With r²SCAN+DMFT at 600 K with no U on the anions, paramagnetic, at long wavelengths, we obtain for Pb2TiVO6 (Pmm2, orthorhombic) a static electronic refractive index (DFT+DMFT) of 2.58.
With PET-OMAD, anharmonic (SCPH), static frequency at 300 K, on a structure that the potential relaxed and DFT didn't, we obtain for Na4Sr(CN2)3 (Im-3m, cubic) (temperature: 300) a static ω(Γ) of the lowest optical branch at T = 300 K (SCPH, MLIP) of 70 cm^-1.
Calculations on Mn3NbO8 (P2) with hybrid DFT (HSE06) (remark: the magnetic order is undecided) yield a largest local moment of 3.27 μ_B, a volume magnetization μ_0M of 0.20 T and an E(lowest non-FM order) − E(FM) of -4 meV per magnetic atom.
With DFT (r2SCAN), we obtain for Au5Si3 (Cmmm, orthorhombic) a volume per atom of 18.8 A^3/atom.
Calculations on Sc4BS3 (I4/mmm, tetragonal) with DFT (r2SCAN) yield a theoretical density of 3.47 g/cm³, an energy relative to the most stable decomposition products of 49 meV atom⁻¹ and a N(E_F) of 0.23 per eV per atom.
Calculations on CoNi (Pmma) with DFT (r2SCAN) yield a modulus of rigidity of 95 GPa and a Young's modulus E of 250 GPa. In the lab, CoNi (fcc, Fm-3m) shows a shear modulus of 69.6 GPa and a Young's modulus of 183.4 GPa (tensile test).
With DFT (r2SCAN), we obtain for ZnSc8Hf7N16 (R-3m, rhombohedral) a theoretical density of 8.64 g/cm³, an energy relative to the most stable decomposition products of 32 meV atom⁻¹, a cohesive energy of 6.84 eV per atom and a N(E_F) of 0.18 per eV per atom.
Calculations on Mg7ZnO8 (Fm-3m) with hybrid DFT (HSE06) yield a calculated band gap of 5.79 eV.
Calculations on Ca3As2O6 (P-1, triclinic) with DFT (r2SCAN) yield an E_form of -2.49 eV per atom.
Calculations on dysprosium oxymolybdate (Dy2MoO6) (P2/c, monoclinic) with DFT (r2SCAN) yield a volume per atom of 12.3 A^3/atom. When Dy2MoO6 (C2/c) is measured, the volume is 12.88 Å³/atom (diffraction).
With Boltzmann transport at a constant relaxation time (r²SCAN's bands fitted to HSE06's, with spin-orbit coupling), we obtain for divanadium pentoxide (V2O5) (P42/mbc, tetragonal) (temperature: 900, bands: hse06, doping: 19) a thermopower at 900 K for 10¹⁹ cm⁻³ hole doping within the constant scattering time approximation of 573 uV/K, a m*_cond (10¹⁹ holes/cm³, 900 K) of 6.92 mₑ, a p-type complexity factor N_v*K* at 900 K and p = 10¹⁹ cm⁻³ of 0.3, a p-type power factor maximised over carrier concentration at 900 K for a 10 fs scattering time of 10.9 μW/(cm K²), a (S²σ)_max for hole doping along the highest-PF axis (CRTA, τ = 10 fs, T = 900 K) of 22.7 μW/(cm K²) and a ratio of the maximum p-type power factor along the best axis to the worst-axis power factor at the same carrier concentration and 900 K of 4.5.
Calculations on Tl2HgSnTe4 (I-42m) with r²SCAN+rVV10 yield a bulk modulus B_0 of 27 GPa.
Calculations on CoFe3IrS13 (P21, monoclinic) with DFT (r2SCAN) yield an E_form of -0.40 eV per atom.
Calculations on Pt8Ir2Te3Se17 (Pm, monoclinic) with DFT (r2SCAN) yield a net magnetic moment μ of 0.00 μB per atom.
With DFT (r2SCAN), we obtain for AlTi3Nb2N3 (P4/mmm, tetragonal) an E_form of -1.35 eV per atom.
With DFT (r2SCAN), we obtain for a (112)-oriented surface of PdPtHg2 (I4/mmm, tetragonal) a surface formation energy of 0.88 J/m².
Calculations on CaY2Au6 (I4/mmm, tetragonal) with DFT (r2SCAN) yield an E_form of -0.84 eV per atom.
Calculations on ullmannite-type IrSbSe (P213) with SCAN yield a net magnetic moment μ of 0.00 μB per atom.
With r²SCAN+D4, we obtain for Y2ScC2 (P-3m1, trigonal) a volume per atom of 19.3 A^3/atom.
Calculations on Dy6MoO12 (P21/c) with DFT (r2SCAN) (remark: 4f moments left out) yield a net magnetic moment μ of 0.00 μB per atom.
Calculations on Cs2I3O8(IO3) (P21) (temperature: 300) with hybrid DFT (HSE06) yield a κ_L,c (300 K, BTE, HSE06) of 0.63 W/(m K).
Calculations on Ta4ReSi3 (I4/mcm, tetragonal) with DFT (PBEsol) yield a volume per atom of 15.1 A^3/atom.
Calculations on BaSi7P10 (P1, triclinic) with r²SCAN, over all directions yield an average electron effective mass of 0.39 mₑ.
With phonons alone in r²SCAN, at 300 K, we obtain for La2Cu3Al5 (P4mm, tetragonal) a r2SCAN electron mean free path at 300 K of 8.6 nm.
Calculations on AgCdTiNbO6 (R3, rhombohedral) with HSE06, of the electrons alone, at long wavelengths yield a birefringence Δn of 0.133 and a refractive index of 2.289.
Calculations on gold monosulfide (AuS) (C2/m, monoclinic) with Meep, on r²SCAN with the gap of HSE06 yield a wire-grid polarizer extinction ratio at 193 nm of 30.1 dB and a wire-grid transmittance T at λ = 193 nm of 27 %.
Calculations on Cs3Ge (C2, monoclinic) with DFT (r2SCAN) yield a bulk modulus B_0 of 3 GPa.
With hybrid DFT (HSE06), we obtain for CaAlNbO5 (Cc) a calculated band gap of 4.85 eV.
With DFT (r2SCAN), we obtain for NaWN2 (P63/mmc, hexagonal) a width of the transparency window above the lowest plasmon of 0.02 eV, an energy width of the hyperbolic regime of 0.58 eV, a CIELAB chroma C*_ab of 14, a lightness L* of 41, an a* (redness/greenness) of 2 and a CIE 1976 colour parameter b* of -14.
Calculations on HgCdTe2 (P-4m2) with hybrid DFT (HSE06) yield a calculated band gap of 0.72 eV.
With DFT (PBEsol), we obtain for Ti4SiC3 MAX phase a volume per atom of 11.3 A^3/atom.
With DFT (r2SCAN), we obtain for CuSbTeSe (Cmc21, orthorhombic) a calculated Kane energy parameter of the lowest vertical band-to-band transition of 0.39 eV.